We ran GGA-PBEsol on FeCo3Cu2 (P2/m) and found that its density of electronic states g(E) within roughly 0.2 eV on either side of the Fermi level is 1.023 states/eV per atom, its spin polarization near the Fermi level is -64.34 %, its shear modulus (VRH average) is 75.16 GPa, its E_VRH is 200.6 GPa, its largest atomic spin magnetic moment is 2.443 μ_B and its polycrystalline Poisson's ratio ν (Hill average) is 0.335. When ordered Hf0.5Ti0.5Te3 (Pm) is calculated with optB88-vdW, the density of electronic states g(E) within roughly 0.2 eV on either side of the Fermi level is 0.338 states/eV per atom. We ran TM on tetragonal Fe2B (I4/mcm) and found that its atomic volume is 9 Å³ per atom. Experimentally, it has a volume of 9.24 Å³/atom (diffraction). When TiTaN2 (Pmmn) (on the lattice of TiMoN2) is calculated with HSE06 hybrid DFT, the density of electronic states g(E) within roughly 0.2 eV on either side of the Fermi level is 0.267 states/eV per atom. We ran GGA-PBEsol on ordered Zn0.75Cd0.25S0.5Se0.5 (Cm) and found that its ΔHf is -0.7 eV atom⁻¹. When BaSr2Ca3 (P4/mmm) is calculated with optB88-vdW, the atomic volume is 45 Å³ per atom. When MgTiNiCu (F-43m) is calculated with HSE06 hybrid DFT (remark: doubtful: it includes the strain energy of another functional's geometry), the ΔHf is -0.1 eV atom⁻¹. When LaPdSi (P-6m2) (-1.2% uniaxial strain along [1-100]) is calculated with vdW-DF-cx (remark: doubtful: it relaxed to a cell whose proportions differ from the given one's by over 8%), the density of electronic states g(E) within roughly 0.2 eV on either side of the Fermi level is 0.789 states/eV per atom, the average Fermi velocity is 3.511 10⁵ m/s, the energy difference ΔE with respect to the unstrained lattice is 0.578 meV atom⁻¹ and the σ (uniaxial, tension positive) is -0.594 GPa. We ran MACE-MPA-0 (machine-learned potential) on BaPd2Sn (R-3m) and found that its atomic volume is 27 Å³ per atom. We ran optB86b-vdW on K2CaHfS4 (P2/m) and found that its bulk modulus B0 is 48 GPa. We ran GGA-PBEsol on Ba2AgSbO6 (I4/m) (remark: doubtful) and found that its average electron effective mass is 1.94 m₀. We ran r2SCAN meta-GGA on chalcopyrite MgGeP2 (-2% biaxial strain in the (100) plane) and found that its energy difference ΔE with respect to the unstrained lattice is 5.993 meV atom⁻¹ and its average in-plane normal stress (+ tensile, − compressive) is -2.222 GPa. When Ga2B5As2Sb5 (R3m) is calculated with r2SCAN meta-GGA, the ΔHf is 0.3 eV atom⁻¹. When PrScSi (I4/mmm) is calculated with PBEsol+SOC, the theoretical band gap is 0.0 eV. When ZrPt2Ge3 (Pm) is calculated with GGA-PBEsol, the longitudinal sound velocity vl (polycrystalline) is 3.684 km/s, the transverse elastic wave velocity in the polycrystal is 1.417 km/s and the Debye temperature derived from elastic moduli is 179.8 K. We ran optB88-vdW on SnSe (I4/mmm) (at 2 GPa) and found that its atomic volume is 28 Å³ per atom. As measured, SnSe (Fm-3m) at ambient pressure has a volume of 27.27 Å³/atom (diffraction). We ran rigid-ion Morse (force field) on Zn2SiO4-III (Pnma) (-1% biaxial strain in the (010) plane) and found that its atomic volume is 12 Å³ per atom. When unstrained Zn2SiO4 (R-3) is measured, the volume is 12.42 Å³/atom (diffraction). We ran GGA-PBEsol on HfZrN2Se (C2/m) and found that its ε∞ (isotropic average) is 10.39 and its static refractive index n(0) averaged over directions is 3.223. We ran r2SCAN meta-GGA on Cd2InPN4 (Pmn21) and found that its a-axis lattice constant is 6.474 Å, its b is 6.010 Å, its length of lattice vector c is 5.510 Å, its mass per unit volume is 6.609 g cm⁻³ and its avg. NN distance rNN is 1.860 Å. When La2TiNbGe2 (P-4m2) (on the lattice of Y2TiNbGe2) is calculated with r2SCAN+D3(BJ), the density of electronic states g(E) within roughly 0.2 eV on either side of the Fermi level is 0.733 states/eV per atom. When Au2AgIn2Sn (P-4m2) (-1.5% biaxial strain in the (001) plane) is calculated with r2SCAN meta-GGA, the density of electronic states g(E) within roughly 0.2 eV on either side of the Fermi level is 0.334 states/eV per atom and the average in-plane normal stress (+ tensile, − compressive) is -0.598 GPa. We ran r2SCAN+SOC on Nb4VCrC2N4 (Cm) (+3% biaxial strain in the (100) plane) and found that its theoretical band gap is 0.0 eV. When Ag5Sn (R32) (on the lattice of Pd5Sn) is calculated with DFT-LDA, the density of electronic states g(E) within roughly 0.2 eV on either side of the Fermi level is 0.239 states/eV per atom. When TiSi2-type TiGe2 (-1% biaxial strain in the (001) plane) is calculated with PET-MAD-S 1.6 (machine-learned potential), the energy difference ΔE with respect to the unstrained lattice is 1.383 meV atom⁻¹ and the average in-plane normal stress (+ tensile, − compressive) is -1.381 GPa. When Nb2TiSiC4 (P3m1) (+0.8% uniaxial strain along [11-20]) is calculated with MS1, the density of electronic states g(E) within roughly 0.2 eV on either side of the Fermi level is 0.448 states/eV per atom, the energy difference ΔE with respect to the unstrained lattice is 0.394 meV atom⁻¹ and the σ (uniaxial, tension positive) is 1.421 GPa. When AgCuAl2 (Pmmm) is calculated with GGA-PBEsol, the ΔHf is -0.1 eV atom⁻¹. When Mg2GeO4 (Imma) is calculated with r2SCAN meta-GGA, the mass per unit volume is 4.258 g cm⁻³, the avg. NN distance rNN is 1.921 Å, the a-axis lattice constant is 5.871 Å, the b is 5.891 Å, the length of lattice vector c is 8.355 Å and the mean bond length between the Ge site and its 6 nearest neighbours is 1.926 Å. Experiment gives Mg2GeO4 (olivine, Pnma) a density of 4.029 g/cm³ (single crystal, 298 K). When YNiAgZn (R3m) is calculated with DFT-LDA (remark: doubtful: it includes the strain energy of another functional's geometry), the ΔHf is -0.3 eV atom⁻¹. When Cd3NCl2I (Pm) is calculated with rVV10 (remark: without LO-TO splitting), the maximum zone-center phonon frequency (no LO-TO splitting) is 496 1/cm. When Mo2Co3Cu (P-6m2) is calculated with HSE12, the magnetization M is 1.2 μ_B/atom. We ran GGA-PBEsol on Lu2Si2Se7 (C2/m) and found that its transverse elastic wave velocity in the polycrystal is 1.943 km/s and its Debye temperature derived from elastic moduli is 216.3 K. When TiIrAgCu (F-43m) (on the lattice of TiIrPdCu) is calculated with GGA-PBEsol, the theoretical band gap is 0.0 eV.